Relaxed structures from a DFT study of Se on F's site in CaF2 (Fm-3m)

They can include metastable forms and reference structures, such as a clean host or a free molecule. Learned potentials proposed many of the starting structures, and made any amorphous part.

A periodic cell (Ca20F39Se, net moment 1 μB), relaxed in HSE06 with forces of up to 0.18 eV/Å left:
60
Lattice="-2.7192 5.4383 8.1575 8.1575 5.4383 2.7192 -8.1575 5.4383 -2.7192" pbc="T T T"
Se -6.784 6.809 -1.36
Ca -2.682 2.653 -0.013
Ca -2.756 8.094 0.013
Ca -5.241 5.225 0.091
F -6.807 6.843 1.343
F -4.12 9.478 1.343
F -3.978 3.98 1.425
F -1.38 4.108 1.381
F 1.359 4.261 1.359
F -4.091 6.737 1.399
F -1.37 6.78 1.375
F 1.359 6.802 1.36
F 1.358 9.335 1.358
F -1.421 9.443 1.35
Ca 2.696 5.454 2.72
Ca 0.006 8.141 2.724
Ca -5.463 8.175 2.707
Ca -2.757 10.854 2.708
Ca -2.723 5.482 2.763
Ca -0.167 2.947 2.859
F 6.589 6.724 4.05
F 1.301 4.134 4.134
F -4.079 6.827 4.079
F -1.367 6.839 4.103
F 1.324 6.808 4.108
F 3.996 6.764 4.074
F -9.568 9.503 4.08
F -4.079 9.501 4.078
F 1.412 9.503 4.075
F -6.813 9.558 4.102
F -1.345 9.558 4.054
F -4.079 12.216 4.078
F -1.393 12.304 4.06
F -1.438 4.192 4.179
Ca 2.749 8.126 5.434
Ca -2.695 8.175 5.449
Ca -5.4 10.853 5.448
Ca 0.011 10.941 5.353
Ca -2.748 13.565 5.44
Ca -0.012 5.502 5.52
F -1.301 9.573 6.742
F 1.436 9.629 6.697
F -4.066 6.737 6.759
F -1.351 6.842 6.813
F 1.392 6.867 6.818
F -6.738 9.441 6.807
F -4.038 9.478 6.814
F 4.078 9.519 6.797
F -6.583 12.156 6.832
F -3.995 12.203 6.801
F -1.324 12.247 6.769
F 1.367 12.277 6.773
Ca 0.162 8.384 8.018
Ca 2.724 10.921 8.115
Ca -2.92 16.096 8.061
Ca -2.697 10.893 8.156
Ca -0.007 13.579 8.152
F 3.976 9.416 9.448
F 1.378 9.543 9.493
F 1.369 12.216 9.501

A periodic cell (Ca20F39Se, charge -1), relaxed in HSE06 with forces of up to 0.15 eV/Å left:
60
Lattice="-2.7192 5.4383 8.1575 8.1575 5.4383 2.7192 -8.1575 5.4383 -2.7192" pbc="T T T"
Se -6.801 6.803 -1.368
F -4.03 4.038 -1.332
Ca -2.692 2.686 -0.001
Ca -2.749 8.124 -0.006
Ca -5.307 5.294 0.12
F -1.367 6.794 1.311
F -1.414 9.477 1.328
F -4.001 3.994 1.428
F -1.378 4.116 1.378
F 1.353 4.293 1.36
F -4.064 6.766 1.398
F 1.362 6.802 1.357
F 4.088 6.792 1.4
F 1.353 9.309 1.351
F -4.106 9.49 1.353
F -6.795 6.822 1.615
Ca 2.693 5.44 2.713
Ca -2.717 5.466 2.73
Ca -5.455 8.169 2.737
Ca 0.002 8.159 2.691
Ca -2.741 10.869 2.7
Ca -0.12 2.872 2.841
F -1.378 6.836 3.962
F 1.328 4.121 4.129
F -4.08 6.812 4.077
F 1.315 6.806 4.084
F 3.966 6.765 4.091
F 6.537 6.774 4.073
F -9.542 9.491 4.058
F -6.801 9.55 4.102
F -4.079 9.52 4.075
F 1.383 9.484 4.089
F -1.357 9.55 4.05
F -4.077 12.228 4.075
F -1.397 12.276 4.089
F -1.43 4.17 4.153
Ca 2.733 8.135 5.431
Ca -2.702 8.171 5.413
Ca 0.002 10.916 5.406
Ca -2.733 13.575 5.438
Ca -0.002 5.477 5.464
Ca -5.417 10.87 5.452
F -1.345 6.84 6.533
F -1.331 9.567 6.745
F 1.431 9.608 6.715
F -4.088 6.763 6.756
F 1.403 6.836 6.783
F -4.054 9.49 6.797
F 4.079 9.52 6.795
F -6.538 12.206 6.803
F -3.966 12.204 6.777
F -1.315 12.25 6.786
F 1.375 12.275 6.907
Ca 0.117 8.308 8.018
Ca -2.85 16.165 8.04
Ca 2.716 10.904 8.14
Ca -2.694 10.882 8.156
Ca -0.003 13.599 8.18
F 3.999 9.432 9.444
F 1.373 9.55 9.487

A periodic cell (Ca20F39Se, charge +5), relaxed in DD-RSH-CAM with forces of up to 0.14 eV/Å left:
60
Lattice="-2.7192 5.4383 8.1575 8.1575 5.4383 2.7192 -8.1575 5.4383 -2.7192" pbc="T T T"
F -5.084 6.801 -1.308
Ca -2.568 2.714 -0.099
Se -5.614 7.965 -0.109
Ca -5.343 4.813 0.056
Ca -2.498 8.338 0.144
F -6.784 6.77 0.314
F -4.48 6.793 1.115
F -1.284 4.207 1.328
F 1.366 9.454 1.345
F 1.385 3.024 1.42
F 3.74 3.807 1.422
F -3.904 4.012 1.423
F 1.331 6.608 1.402
F -1.477 6.879 1.434
F -4.126 9.508 1.355
F -1.292 9.583 1.436
Ca -0.574 2.804 2.782
Ca -2.674 5.469 2.81
Ca 2.882 5.763 2.787
Ca -0.02 8.113 2.815
Ca -2.641 10.881 2.784
Ca -5.336 8.297 2.994
F 1.391 3.628 3.79
F 6.946 6.803 4.017
F -4.027 6.859 3.992
F -6.794 9.581 3.999
F 4.249 6.852 4.083
F -9.563 9.527 4.097
F -1.322 9.513 4.148
F -3.984 9.559 4.105
F -3.986 12.236 4.107
F -1.397 4.173 4.19
F 1.439 6.698 4.175
F -1.324 6.817 4.182
F 1.369 9.458 4.164
F -1.318 12.223 4.157
Ca -5.329 10.83 5.362
Ca -0.065 5.494 5.548
Ca 2.864 8.135 5.519
Ca -2.684 8.189 5.468
Ca -0.111 10.861 5.512
Ca -2.799 13.64 5.496
F 1.335 12.309 6.557
F -4.029 6.808 6.718
F -6.708 9.488 6.707
F -4.039 9.564 6.767
F 1.458 9.649 6.755
F 4.123 9.555 6.82
F -4.375 12.312 6.839
F -1.479 12.283 6.816
F 1.47 6.808 6.875
F -1.393 9.618 6.909
F -1.34 6.811 6.951
Ca 0.114 8.274 7.668
Ca 2.81 10.983 8.033
Ca -2.883 11.033 8.079
Ca -0.034 13.573 8.051
F 1.401 12.217 9.414
F 3.95 9.582 9.524
Ca 5.378 10.816 10.786

A periodic cell (Ca20F39Se, charge +4, net moment 1 μB), relaxed in DD-RSH-CAM with forces of up to 0.11 eV/Å left:
60
Lattice="-2.7192 5.4383 8.1575 8.1575 5.4383 2.7192 -8.1575 5.4383 -2.7192" pbc="T T T"
F -5.009 6.734 -1.278
Ca -2.622 2.661 -0.079
Se -5.589 7.973 -0.109
Ca -0.077 5.499 -0.02
Ca -5.32 4.849 0.102
Ca -2.488 8.226 0.177
F -6.753 6.719 0.424
F -6.688 9.076 1.17
F 1.243 3.979 1.274
F -1.461 4.189 1.295
F -4.197 6.635 1.254
F 1.37 9.574 1.347
F 1.368 6.832 1.4
F -4.09 9.49 1.37
F -1.305 9.562 1.421
F 3.866 3.674 1.52
F -3.985 3.886 1.456
F -1.367 6.834 1.467
Ca -0.436 2.911 2.687
Ca 2.768 5.696 2.731
Ca -2.652 10.905 2.748
Ca -2.722 5.462 2.773
Ca -0.015 8.138 2.811
Ca -5.313 8.272 2.964
F -4.036 6.843 4.047
F 4.186 6.763 4.046
F 6.978 6.825 4.016
F -6.786 9.583 4.009
F -1.366 4.193 4.148
F -9.561 9.516 4.083
F -3.996 9.561 4.108
F -1.336 9.553 4.078
F -4.015 12.221 4.109
F -1.293 12.306 4.088
F 1.403 6.67 4.188
F -1.338 6.844 4.201
F 1.361 9.446 4.184
Ca -5.348 10.818 5.386
Ca -0.096 10.887 5.449
Ca 2.799 8.095 5.539
Ca -2.707 8.19 5.452
Ca -2.77 13.613 5.473
Ca -0.079 5.515 5.569
F 1.344 12.304 6.547
F -4.051 6.774 6.735
F -6.722 9.442 6.733
F -1.407 9.605 6.728
F -4.054 9.516 6.785
F 4.103 9.53 6.826
F 1.401 9.639 6.812
F -1.45 12.256 6.804
F 1.392 6.851 6.943
F -4.313 12.243 6.853
F -1.382 6.817 7.002
Ca -0.015 8.345 7.782
Ca 2.806 10.945 8.053
Ca -0.034 13.574 8.07
F 1.374 12.131 9.399
F 3.957 9.519 9.53
Ca 5.357 10.78 10.793

A periodic cell (Ca20F39Se, charge +3), relaxed in DD-RSH-CAM:
60
Lattice="-2.7192 5.4383 8.1575 8.1575 5.4383 2.7192 -8.1575 5.4383 -2.7192" pbc="T T T"
F -4.184 6.753 -1.111
Ca -2.626 2.665 -0.029
Ca -0.074 5.508 0.013
Ca -5.298 5.043 0.113
F -6.819 6.784 0.079
Ca -2.616 8.132 0.198
F -4.047 9.582 1.312
F -3.962 3.967 1.443
F -1.374 4.147 1.355
F -4.223 6.725 1.438
F 1.347 6.802 1.422
F -1.326 9.503 1.423
F 1.4 9.605 1.353
F -1.381 6.808 1.461
F 1.323 4.077 1.66
Se 2.576 2.617 1.91
Ca -2.666 10.876 2.747
Ca -0.386 2.872 2.838
Ca -2.761 5.489 2.794
Ca 0.004 8.159 2.799
Ca -5.38 8.264 2.772
Ca 2.72 5.638 2.858
F 4.175 6.809 4.092
F 6.943 6.814 4.073
F -4.097 6.853 4.088
F -9.589 9.46 4.107
F -6.797 9.509 4.142
F -4.046 9.534 4.06
F -1.356 9.521 4.126
F 1.362 9.535 4.126
F -4.015 12.214 4.12
F -1.336 12.267 4.144
F 1.232 3.916 4.18
F -1.512 4.141 4.177
F -1.336 6.816 4.172
F 1.383 6.806 4.176
Ca -2.774 8.148 5.419
Ca -5.363 10.79 5.43
Ca -0.107 10.903 5.449
Ca -0.035 5.333 5.474
Ca 2.866 8.121 5.473
Ca -2.82 13.589 5.527
F 1.327 12.282 6.552
F 1.44 9.623 6.657
F 1.485 6.709 6.785
F -4.081 6.759 6.771
F -6.729 9.412 6.816
F -4.048 9.5 6.803
F -1.419 9.574 6.797
F -1.423 12.223 6.841
F -1.403 6.707 6.869
F 4.058 9.524 6.853
F -4.196 12.229 6.874
Ca 0.073 8.171 7.39
Ca 2.745 10.944 8.064
Ca -0.023 13.568 8.135
Ca -2.82 16.198 8.104
F 1.084 9.249 9.278
F 1.341 12.099 9.467
F 3.881 9.499 9.573

A periodic cell (Ca20F39Se, charge +2, net moment 1 μB), relaxed in DD-RSH-CAM with forces of up to 0.14 eV/Å left:
60
Lattice="-2.7192 5.4383 8.1575 8.1575 5.4383 2.7192 -8.1575 5.4383 -2.7192" pbc="T T T"
F -4.108 4.004 -1.308
F -4.204 6.571 -1.234
Ca -0.279 10.623 -0.067
Ca -2.684 2.68 -0.021
Ca -0.109 5.516 -0.005
Ca -2.798 8.127 0.059
Ca -5.404 5.16 0.259
F -6.856 6.749 1.042
F -1.392 4.093 1.335
F 1.309 4.127 1.314
F -4.143 9.512 1.344
F -4.022 3.981 1.443
F 4.108 4.147 1.392
F -4.141 6.732 1.378
F -1.411 6.797 1.404
F 1.331 6.83 1.367
F -1.488 9.446 1.355
F 1.22 9.582 1.449
Ca -0.109 2.832 2.721
Ca -5.463 8.188 2.665
Ca -2.748 10.869 2.703
Ca -2.732 5.442 2.752
Ca 2.714 5.501 2.755
Ca -0.043 8.125 2.762
F 1.314 4.052 4.036
F -4.089 6.849 4.043
F 7.006 6.76 4.038
F -4.095 9.511 4.046
F -6.792 9.637 4.039
F -1.38 9.558 4.017
F -1.438 12.31 4.014
F -1.387 4.105 4.079
F 1.38 6.75 4.142
F 4.146 6.784 4.054
F 1.318 9.416 4.137
F -9.604 9.487 4.07
F -4.145 12.189 4.079
F -1.37 6.809 4.181
Ca -0.056 11.022 5.27
Ca -0.009 5.369 5.354
Ca -2.772 8.214 5.361
Ca -5.375 10.783 5.427
Ca -2.794 13.571 5.425
Ca 2.761 8.147 5.463
Se -8.413 11.833 5.706
F -1.445 9.639 6.634
F 1.478 9.863 6.63
F 1.283 12.398 6.667
F -4.055 6.77 6.77
F -4.096 9.488 6.777
F 4.089 9.528 6.819
F -4.219 12.212 6.815
F -1.428 12.248 6.782
F -1.453 6.644 6.935
F 1.281 7.149 6.881
Ca 0.087 8.993 7.964
Ca 2.784 10.997 8.104
Ca -0.042 13.618 8.139
F 1.346 12.225 9.448
F 3.953 9.425 9.47

A periodic cell (Ca20F39Se, charge +1), relaxed in DD-RSH-CAM:
60
Lattice="-2.7192 5.4383 8.1575 8.1575 5.4383 2.7192 -8.1575 5.4383 -2.7192" pbc="T T T"
Se -6.8 6.788 -1.392
Ca -0.244 10.588 -0.062
Ca -2.682 2.651 -0.032
Ca 0.017 5.467 0.015
Ca -2.761 8.088 0.037
Ca -5.198 5.157 0.051
F -6.838 6.769 0.644
F -1.413 4.152 1.342
F -3.976 3.971 1.422
F 4.126 4.147 1.378
F 1.355 4.254 1.368
F -4.169 6.731 1.41
F 1.358 6.795 1.362
F 1.36 9.312 1.364
F -1.438 9.429 1.381
F -4.114 9.502 1.352
F -1.395 6.794 1.461
Ca 2.7 5.466 2.71
Ca -5.399 8.246 2.73
Ca -2.754 10.881 2.704
Ca -0.236 2.996 2.783
Ca -2.754 5.49 2.779
Ca 0.011 8.125 2.756
F 4 6.776 4.044
F 1.286 4.039 4.141
F 1.328 6.771 4.109
F 6.592 6.755 4.063
F -4.077 6.869 4.085
F -9.573 9.516 4.069
F -4.074 9.543 4.086
F 1.412 9.525 4.09
F -6.79 9.561 4.111
F -1.366 9.556 4.054
F -4.075 12.235 4.078
F -1.339 12.323 4.079
F -1.441 4.208 4.156
F -1.356 6.847 4.32
Ca 2.751 8.132 5.43
Ca -2.747 8.233 5.446
Ca -0.034 10.881 5.361
Ca -2.746 13.566 5.442
Ca 0.03 5.446 5.521
Ca -5.399 10.882 5.46
F 1.356 12.289 6.545
F -1.283 9.489 6.745
F 1.444 9.65 6.718
F -4.004 6.724 6.758
F 1.353 6.888 6.805
F -6.719 9.425 6.776
F -4.04 9.497 6.812
F 4.079 9.533 6.797
F -6.592 12.181 6.834
F -3.999 12.213 6.832
F -1.328 12.209 6.774
F -1.322 6.775 7.425
Ca 0.24 8.435 8.084
Ca 2.753 10.929 8.097
Ca -0.012 13.564 8.125
F 3.97 9.402 9.448
F 1.39 12.228 9.413

A periodic cell (Ca20F39Se, net moment 1 μB), relaxed in DD-RSH-CAM with forces of up to 0.13 eV/Å left:
60
Lattice="-2.7192 5.4383 8.1575 8.1575 5.4383 2.7192 -8.1575 5.4383 -2.7192" pbc="T T T"
Se -6.788 6.809 -1.361
Ca -2.674 2.647 -0.009
Ca -2.764 8.086 0.009
Ca -5.217 5.213 0.09
F -1.429 9.424 1.343
F -4.121 9.475 1.34
F -3.974 3.974 1.424
F -1.378 4.104 1.395
F 1.359 4.284 1.358
F -4.093 6.728 1.407
F -1.373 6.774 1.369
F 1.36 6.802 1.359
F -6.818 6.861 1.376
F 1.358 9.322 1.357
Ca 2.699 5.454 2.717
Ca 0.009 8.145 2.718
Ca -5.46 8.178 2.715
Ca -2.756 10.849 2.702
Ca -2.725 5.479 2.763
Ca -0.16 2.962 2.872
F 6.562 6.693 4.027
F 1.302 4.144 4.136
F -4.079 6.823 4.08
F -1.367 6.842 4.087
F 1.322 6.816 4.108
F 3.987 6.761 4.078
F -9.58 9.511 4.083
F -4.078 9.507 4.078
F 1.423 9.511 4.072
F -6.815 9.563 4.105
F -1.342 9.562 4.051
F -4.079 12.215 4.078
F -1.395 12.317 4.059
F -1.436 4.195 4.18
Ca 2.752 8.13 5.433
Ca -2.698 8.177 5.442
Ca 0.01 10.944 5.356
Ca -2.752 13.569 5.443
Ca -0.01 5.505 5.52
Ca -5.401 10.849 5.453
F -1.304 9.584 6.738
F 1.436 9.633 6.694
F -4.065 6.728 6.753
F -1.339 6.862 6.779
F 1.395 6.88 6.82
F -6.73 9.42 6.814
F -4.038 9.476 6.816
F 4.079 9.517 6.797
F -3.986 12.2 6.796
F -1.322 12.255 6.768
F 1.368 12.28 6.788
F -6.558 12.123 6.857
Ca 0.157 8.404 7.999
Ca 2.725 10.916 8.114
Ca -2.94 16.087 8.065
Ca -2.699 10.894 8.159
Ca -0.008 13.583 8.156
F 3.973 9.412 9.452
F 1.377 9.538 9.48
F 1.372 12.21 9.506

A periodic cell (Ca20F39Se, charge -1), relaxed in DD-RSH-CAM:
60
Lattice="-2.7192 5.4383 8.1575 8.1575 5.4383 2.7192 -8.1575 5.4383 -2.7192" pbc="T T T"
Se -6.797 6.8 -1.367
F -4.032 4.019 -1.333
Ca -2.684 2.677 -0.009
Ca -2.757 8.116 0.002
Ca -5.291 5.287 0.106
F -1.371 6.784 1.305
F 1.345 9.296 1.347
F -1.419 9.459 1.333
F -3.999 3.988 1.418
F -1.375 4.1 1.391
F 1.35 4.306 1.363
F -4.076 6.755 1.407
F 1.362 6.801 1.357
F 4.094 6.781 1.406
F -4.11 9.483 1.352
F -6.821 6.859 1.634
Ca 2.697 5.445 2.713
Ca -2.719 5.463 2.731
Ca -5.457 8.173 2.748
Ca 0.001 8.152 2.695
Ca -2.751 10.867 2.699
Ca -0.106 2.886 2.859
F -1.388 6.839 3.949
F 6.516 6.731 4.041
F -1.355 9.558 4.048
F 1.331 4.137 4.13
F -4.08 6.814 4.078
F 1.309 6.815 4.089
F 3.952 6.762 4.101
F -9.556 9.509 4.06
F -4.079 9.52 4.076
F 1.396 9.498 4.083
F -6.803 9.557 4.106
F -4.076 12.226 4.075
F -1.402 12.29 4.075
F -1.421 4.176 4.154
Ca 2.735 8.138 5.434
Ca -2.7 8.174 5.405
Ca -0.005 10.925 5.399
Ca -2.733 13.578 5.434
Ca 0.006 5.484 5.471
Ca -5.408 10.866 5.455
F -1.303 6.891 6.509
F -4.072 6.749 6.748
F -1.334 9.589 6.744
F 1.422 9.615 6.71
F 1.414 6.848 6.798
F -4.052 9.481 6.798
F 4.079 9.52 6.795
F -6.517 12.161 6.839
F -3.953 12.201 6.767
F -1.31 12.262 6.781
F 1.384 12.278 6.92
Ca 0.103 8.321 7.996
Ca 2.719 10.9 8.14
Ca -2.871 16.15 8.057
Ca -2.698 10.888 8.156
Ca -0.004 13.594 8.177
F 3.996 9.424 9.454
F 1.367 9.535 9.473

A periodic cell (Ca20F39Se, charge +3), relaxed in r2SCAN:
60
Lattice="-2.7192 5.4383 8.1575 8.1575 5.4383 2.7192 -8.1575 5.4383 -2.7192" pbc="T T T"
F -4.168 6.714 -1.165
Se -5.631 8.015 -0.751
Ca -2.62 2.653 -0.033
Ca -0.069 5.503 0.007
Ca -5.283 5.031 0.107
F -6.868 6.737 0.205
Ca -2.636 8.137 0.173
F -1.395 4.162 1.344
F -4.052 9.576 1.32
F -3.947 3.954 1.444
F -4.232 6.721 1.409
F 1.348 6.802 1.408
F -1.329 9.504 1.416
F 1.396 9.604 1.357
F -1.381 6.811 1.455
F 1.277 4.095 1.61
Ca -2.658 10.881 2.748
Ca -0.407 2.891 2.836
Ca -2.76 5.493 2.79
Ca 2.717 5.606 2.845
Ca 0.005 8.16 2.787
Ca -5.383 8.262 2.768
F 1.245 3.939 4.144
F 4.178 6.798 4.088
F 6.959 6.81 4.074
F -4.095 6.858 4.077
F -9.579 9.465 4.113
F -6.795 9.511 4.124
F -4.037 9.534 4.059
F -1.347 9.52 4.119
F 1.371 9.52 4.137
F -4.02 12.208 4.118
F -1.35 12.276 4.149
F -1.517 4.16 4.196
F -1.331 6.815 4.169
F 1.375 6.801 4.172
Ca -2.755 8.153 5.427
Ca -5.365 10.794 5.431
Ca -0.085 10.908 5.429
Ca -0.031 5.357 5.484
Ca 2.853 8.117 5.478
Ca -2.821 13.592 5.524
F 1.336 12.282 6.569
F 1.447 9.632 6.664
F 1.48 6.708 6.783
F -4.07 6.755 6.764
F -6.721 9.399 6.794
F -4.043 9.501 6.804
F 4.061 9.527 6.847
F -1.413 9.587 6.797
F -1.416 12.227 6.832
F -1.403 6.72 6.885
F -4.199 12.232 6.866
Ca 0.082 8.185 7.452
Ca 2.741 10.943 8.069
Ca -0.012 13.561 8.125
Ca -2.811 16.205 8.108
F 1.097 9.275 9.325
F 1.345 12.11 9.475
F 3.878 9.504 9.562

A periodic cell (Ca20F39Se, net moment 1 μB), relaxed in DD-RSH-CAM:
60
Lattice="-2.7192 5.4383 8.1575 8.1575 5.4383 2.7192 -8.1575 5.4383 -2.7192" pbc="T T T"
Se -6.798 6.783 -1.367
F -4.018 4.006 -1.306
F -4.064 6.725 -1.337
Ca -2.634 2.644 0.011
Ca -0.002 5.455 0.009
Ca -2.808 8.081 -0.011
Ca -5.274 5.192 0.154
F -1.392 6.777 1.322
F -1.424 9.442 1.307
F -4.107 9.47 1.342
F -3.971 3.959 1.435
F -1.357 4.083 1.42
F 1.358 4.268 1.362
F -4.108 6.717 1.397
F 1.36 6.793 1.36
F 4.111 6.778 1.397
F 1.357 9.322 1.359
F -6.861 6.916 1.586
Ca 2.721 5.455 2.711
Ca 0 8.137 2.7
Ca -2.717 10.86 2.695
Ca -2.718 5.467 2.751
Ca -5.454 8.184 2.76
Ca -0.096 2.947 2.937
F -1.362 6.832 3.987
F -1.342 9.561 4.036
F 1.346 4.172 4.144
F 6.781 6.724 4.056
F -4.079 6.821 4.079
F 1.369 6.825 4.092
F 4.088 6.753 4.087
F -9.554 9.505 4.064
F -4.08 9.533 4.079
F 1.394 9.502 4.094
F -6.817 9.561 4.122
F -4.078 12.21 4.079
F -1.407 12.305 4.062
F -1.427 4.185 4.187
Ca 2.764 8.117 5.441
Ca -2.704 8.185 5.397
Ca -0.013 10.95 5.397
Ca -2.763 13.556 5.435
Ca 0.012 5.511 5.48
Ca -5.443 10.86 5.464
F -1.288 6.925 6.566
F -1.347 9.614 6.735
F 1.426 9.623 6.69
F -4.048 6.716 6.762
F 1.409 6.866 6.815
F -4.052 9.47 6.815
F 4.078 9.515 6.798
F -4.089 12.192 6.789
F -1.37 12.266 6.785
F 1.36 12.272 6.888
Ca 0.095 8.383 7.938
Ca -2.887 16.066 8.008
Ca 2.717 10.906 8.125
Ca -0.002 13.577 8.178
F 3.969 9.396 9.443
F 1.354 9.522 9.455

A periodic cell (Ca20F39Se, charge +2, atomic moments summing to 0.8 μB), relaxed in r2SCAN:
60
Lattice="-2.7192 5.4383 8.1575 8.1575 5.4383 2.7192 -8.1575 5.4383 -2.7192" pbc="T T T"
F -4.023 4.001 -1.33
F -4.196 6.653 -1.236
Se -5.709 7.892 -0.825
Ca -2.607 2.654 -0.03
Ca -2.677 8.145 0.072
Ca -5.349 5.101 0.179
F -6.886 6.663 1.187
F -4.05 9.516 1.317
F -3.947 3.947 1.417
F -1.338 4.085 1.376
F -4.097 6.698 1.363
F -1.363 6.787 1.378
F 1.379 6.765 1.36
F -1.325 9.479 1.358
F 1.392 9.649 1.359
F 1.276 4.027 1.522
Ca -5.445 8.134 2.671
Ca 0.019 8.105 2.726
Ca -2.676 10.81 2.721
Ca -2.707 5.444 2.757
Ca 2.782 5.5 2.751
Ca -0.283 2.771 2.899
F -4.071 6.801 4.039
F -4.064 9.46 4.028
F 1.295 4.015 4.095
F 1.427 6.724 4.096
F 4.223 6.747 4.056
F -1.313 6.783 4.118
F 7.025 6.77 4.087
F 1.381 9.351 4.078
F -9.534 9.474 4.091
F -6.793 9.482 4.083
F -1.323 9.491 4.074
F -4.05 12.156 4.09
F -1.454 12.23 4.123
F -1.451 4.107 4.176
Ca -2.729 8.132 5.389
Ca 2.869 8.058 5.413
Ca -5.386 10.752 5.396
Ca -0.032 10.935 5.37
Ca 0.012 5.375 5.451
Ca -2.803 13.566 5.496
F 1.523 9.649 6.539
F -1.387 9.596 6.744
F 1.333 12.26 6.722
F 1.478 6.721 6.754
F -4.035 6.754 6.756
F -1.335 6.773 6.846
F -4.035 9.48 6.781
F 4.098 9.477 6.813
F -4.202 12.199 6.814
F -1.406 12.234 6.811
Ca 0.168 8.28 7.469
Ca -2.772 10.911 8.133
Ca 2.756 10.912 8.076
Ca 0.009 13.57 8.146
Ca -2.756 16.221 8.076
F 1.315 9.476 9.22
F 3.999 9.49 9.533
F 1.398 12.191 9.499
